r2SCAN gives NiFe2SnS6 in P-3m1 a maximum local magnetic moment of 3.33 μ_B, a μ0M of 0.00 T and an E(lowest non-FM order) − E(FM) of -184 meV per magnetic atom. r2SCAN gives Cs3PaO4 in Pmm2, no. 25 a crystal density of 5.92 g/cm³ and a cohesive energy per atom of 5.02 eV per atom. HSE06 predicts that TlPaF6 in R-3, no. 148 has a calculated minimum direct band gap of 4.69 eV. r²SCAN+rVV10 gives PdPtTe2 in R3m a mean atomic volume of 23 Å3/atom. r²SCAN+rVV10 predicts that potassium hexahydroxostannate(IV) in R32, no. 155 has a magnetic moment per atom of 0.0 μB/atom. PBE gives SiO2 in I-4 a mean atomic volume of 23 Å3/atom. Experimentally, SiO2 (P3221) has a volume of 12.56 Å³/atom (diffraction). r2SCAN gives beta-NaVO3 in Pnma a crystal density of 2.96 g/cm³, an energy relative to competing phases of 10 meV/atom and a cohesive energy per atom of 5.35 eV per atom. As measured, it has a density of 2.92 g/cm³ (β, metamunirite, calculated from unit cell, X-ray). r2SCAN gives Mo7B2C3 in C2/m a bulk elastic modulus of 316 GPa. PBE gives URu3Si2 in P6/mmm, no. 191 a crystal density of 10.32 g/cm³, an energy relative to competing phases of 92 meV/atom, a cohesive energy per atom of 6.43 eV per atom and a total DOS at the Fermi energy of 1.09 per eV per atom. r2SCAN gives SrPdF4 in I4/mcm, no. 140 a formation energy of -2.8 eV per atom. r²SCAN+U+rVV10 predicts that cesium sodium iron chloride in R3m, no. 160 has a crystal density of 3.34 g/cm³. r2SCAN gives RaBaPb2O6 in Imm2, no. 44 a crystal density of 9.03 g/cm³, an energy relative to competing phases of 2 meV/atom and a cohesive energy per atom of 4.50 eV per atom.